{"formula": "Ga2Ge", "sg": "Cmcm", "xc": "the learned potential PET-MAD, at its own relaxed structure and not DFT's", "volume after relaxation with a machine learning potential [Å³/atom]": 20.57, "E_f (MLIP energies, MLIP-relaxed geometries) [eV atom⁻¹]": 0.037, "ΔE_MLIP vs. competing phases (all phases MLIP-relaxed) [meV atom⁻¹]": 40}
{"formula": "Au2MoO4", "sg": "C222", "xc": "the learned potential PET-MAD, at its own relaxed structure and not DFT's", "volume after relaxation with a machine learning potential [Å³/atom]": 16.11, "E_f (MLIP energies, MLIP-relaxed geometries) [eV atom⁻¹]": -1.103, "ΔE_MLIP vs. competing phases (all phases MLIP-relaxed) [meV atom⁻¹]": 108}
{"formula": "BaNi2Cu2Au2ZnSn2", "sg": "Immm", "xc": "the learned potential PET-OMATPES, at its own relaxed structure and not DFT's", "volume after relaxation with a machine learning potential [Å³/atom]": 19.02, "E_f (MLIP energies, MLIP-relaxed geometries) [eV atom⁻¹]": -0.347, "ΔE_MLIP vs. competing phases (all phases MLIP-relaxed) [meV atom⁻¹]": 51}
{"formula": "Ba2NiAs2", "sg": "Pmmn", "xc": "the learned potential PET-OMATPES, at its own relaxed structure and not DFT's", "volume after relaxation with a machine learning potential [Å³/atom]": 29.63, "E_f (MLIP energies, MLIP-relaxed geometries) [eV atom⁻¹]": -1.026, "ΔE_MLIP vs. competing phases (all phases MLIP-relaxed) [meV atom⁻¹]": 88}
{"formula": "BaP", "sg": "Cmce", "xc": "the learned potential PET-MAD, at its own relaxed structure and not DFT's", "volume after relaxation with a machine learning potential [Å³/atom]": 34.68, "E_f (MLIP energies, MLIP-relaxed geometries) [eV atom⁻¹]": -1.231, "ΔE_MLIP vs. competing phases (all phases MLIP-relaxed) [meV atom⁻¹]": 35}
{"formula": "Ti2Zn2Sn", "sg": "P4/m", "xc": "the learned potential PET-MAD, at its own relaxed structure and not DFT's", "volume after relaxation with a machine learning potential [Å³/atom]": 16.73, "E_f (MLIP energies, MLIP-relaxed geometries) [eV atom⁻¹]": -0.249, "ΔE_MLIP vs. competing phases (all phases MLIP-relaxed) [meV atom⁻¹]": 98}
{"formula": "NiZr2O5", "sg": "Cc", "xc": "the learned potential PET-OMATPES, at its own relaxed structure and not DFT's", "volume after relaxation with a machine learning potential [Å³/atom]": 10.98, "E_f (MLIP energies, MLIP-relaxed geometries) [eV atom⁻¹]": -2.959, "ΔE_MLIP vs. competing phases (all phases MLIP-relaxed) [meV atom⁻¹]": 122}
{"formula": "CoGeSe4", "sg": "C2/m", "xc": "the learned potential PET-OMATPES, at its own relaxed structure and not DFT's", "volume after relaxation with a machine learning potential [Å³/atom]": 22.98, "E_f (MLIP energies, MLIP-relaxed geometries) [eV atom⁻¹]": -0.200, "ΔE_MLIP vs. competing phases (all phases MLIP-relaxed) [meV atom⁻¹]": 124}
{"formula": "PdRu2O4", "sg": "Pnma", "xc": "the learned potential PET-MAD, at its own relaxed structure and not DFT's", "volume after relaxation with a machine learning potential [Å³/atom]": 10.72, "E_f (MLIP energies, MLIP-relaxed geometries) [eV atom⁻¹]": -0.665, "ΔE_MLIP vs. competing phases (all phases MLIP-relaxed) [meV atom⁻¹]": 348}
{"formula": "Au2Ga", "sg": "P-62m", "xc": "the learned potential PET-MAD, at its own relaxed structure and not DFT's", "volume after relaxation with a machine learning potential [Å³/atom]": 17.20, "E_f (MLIP energies, MLIP-relaxed geometries) [eV atom⁻¹]": -0.086, "ΔE_MLIP vs. competing phases (all phases MLIP-relaxed) [meV atom⁻¹]": 64, "measured": "Au2Ga (Cmc21): volume 16.81 Å³/atom (diffraction)"}
{"formula": "Zn3MoO6", "sg": "P212121", "xc": "the learned potential PET-OMATPES, at its own relaxed structure and not DFT's", "volume after relaxation with a machine learning potential [Å³/atom]": 11.89, "E_f (MLIP energies, MLIP-relaxed geometries) [eV atom⁻¹]": -1.720, "ΔE_MLIP vs. competing phases (all phases MLIP-relaxed) [meV atom⁻¹]": 116}
{"formula": "Ta9Si7", "sg": "I-42m", "xc": "the learned potential PET-MAD, at its own relaxed structure and not DFT's", "volume after relaxation with a machine learning potential [Å³/atom]": 15.40, "E_f (MLIP energies, MLIP-relaxed geometries) [eV atom⁻¹]": -0.525, "ΔE_MLIP vs. competing phases (all phases MLIP-relaxed) [meV atom⁻¹]": 96}
{"formula": "CaRh2O4", "sg": "Pnma", "xc": "the learned potential PET-MAD, at its own relaxed structure and not DFT's", "volume after relaxation with a machine learning potential [Å³/atom]": 10.90, "E_f (MLIP energies, MLIP-relaxed geometries) [eV atom⁻¹]": -1.655, "ΔE_MLIP vs. competing phases (all phases MLIP-relaxed) [meV atom⁻¹]": 10, "measured": "volume 10.48 Å³/atom (diffraction)"}
{"formula": "Hf2Ga2N", "sg": "P321", "xc": "the learned potential PET-MAD, at its own relaxed structure and not DFT's", "volume after relaxation with a machine learning potential [Å³/atom]": 15.08, "E_f (MLIP energies, MLIP-relaxed geometries) [eV atom⁻¹]": -0.919, "ΔE_MLIP vs. competing phases (all phases MLIP-relaxed) [meV atom⁻¹]": 131}
{"formula": "AlRhZrO5", "sg": "Cmc21", "xc": "the learned potential PET-MAD, at its own relaxed structure and not DFT's", "volume after relaxation with a machine learning potential [Å³/atom]": 11.77, "E_f (MLIP energies, MLIP-relaxed geometries) [eV atom⁻¹]": -2.559, "ΔE_MLIP vs. competing phases (all phases MLIP-relaxed) [meV atom⁻¹]": 166}
{"formula": "SrIn2GeO6", "sg": "R3", "xc": "the learned potential PET-MAD, at its own relaxed structure and not DFT's", "volume after relaxation with a machine learning potential [Å³/atom]": 12.26, "E_f (MLIP energies, MLIP-relaxed geometries) [eV atom⁻¹]": -2.090, "ΔE_MLIP vs. competing phases (all phases MLIP-relaxed) [meV atom⁻¹]": 122}
{"formula": "Zr2VSi", "sg": "P4/mbm", "xc": "the learned potential PET-OMATPES, at its own relaxed structure and not DFT's", "volume after relaxation with a machine learning potential [Å³/atom]": 18.09, "E_f (MLIP energies, MLIP-relaxed geometries) [eV atom⁻¹]": -0.427, "ΔE_MLIP vs. competing phases (all phases MLIP-relaxed) [meV atom⁻¹]": 197}
{"formula": "Ga", "sg": "P-6m2", "xc": "the learned potential PET-MAD, at its own relaxed structure and not DFT's", "volume after relaxation with a machine learning potential [Å³/atom]": 20.67, "E_f (MLIP energies, MLIP-relaxed geometries) [eV atom⁻¹]": 0.105, "ΔE_MLIP vs. competing phases (all phases MLIP-relaxed) [meV atom⁻¹]": 105, "measured": "Ga (Cmcm): volume 18.68 Å³/atom (257 K, diffraction)"}
{"formula": "LaSiAs3", "sg": "P21", "xc": "the learned potential PET-MAD, at its own relaxed structure and not DFT's", "volume after relaxation with a machine learning potential [Å³/atom]": 24.44, "E_f (MLIP energies, MLIP-relaxed geometries) [eV atom⁻¹]": -0.804, "ΔE_MLIP vs. competing phases (all phases MLIP-relaxed) [meV atom⁻¹]": -11, "measured": "LaSiAs3 (Pbca): volume 23.89 Å³/atom (diffraction)"}
{"formula": "SrTe2", "sg": "P4/mbm", "xc": "the learned potential PET-MAD, at its own relaxed structure and not DFT's", "volume after relaxation with a machine learning potential [Å³/atom]": 35.69, "E_f (MLIP energies, MLIP-relaxed geometries) [eV atom⁻¹]": -1.327, "ΔE_MLIP vs. competing phases (all phases MLIP-relaxed) [meV atom⁻¹]": 58}
{"formula": "HfTaC", "sg": "P4/mmm", "xc": "the learned potential PET-MAD, at its own relaxed structure and not DFT's", "volume after relaxation with a machine learning potential [Å³/atom]": 14.58, "E_f (MLIP energies, MLIP-relaxed geometries) [eV atom⁻¹]": -0.706, "ΔE_MLIP vs. competing phases (all phases MLIP-relaxed) [meV atom⁻¹]": 41}
{"formula": "Cu2RuTe3", "sg": "Pm", "xc": "the learned potential PET-MAD, at its own relaxed structure and not DFT's", "volume after relaxation with a machine learning potential [Å³/atom]": 21.22, "E_f (MLIP energies, MLIP-relaxed geometries) [eV atom⁻¹]": -0.177, "ΔE_MLIP vs. competing phases (all phases MLIP-relaxed) [meV atom⁻¹]": 56}
{"formula": "YGa4", "sg": "P21/m", "xc": "the learned potential PET-MAD, at its own relaxed structure and not DFT's", "volume after relaxation with a machine learning potential [Å³/atom]": 19.61, "E_f (MLIP energies, MLIP-relaxed geometries) [eV atom⁻¹]": -0.482, "ΔE_MLIP vs. competing phases (all phases MLIP-relaxed) [meV atom⁻¹]": -2}
{"formula": "TiNi2Si2", "sg": "I4/mmm", "xc": "the learned potential PET-OMATPES, at its own relaxed structure and not DFT's", "volume after relaxation with a machine learning potential [Å³/atom]": 12.71, "E_f (MLIP energies, MLIP-relaxed geometries) [eV atom⁻¹]": -0.650, "ΔE_MLIP vs. competing phases (all phases MLIP-relaxed) [meV atom⁻¹]": 52}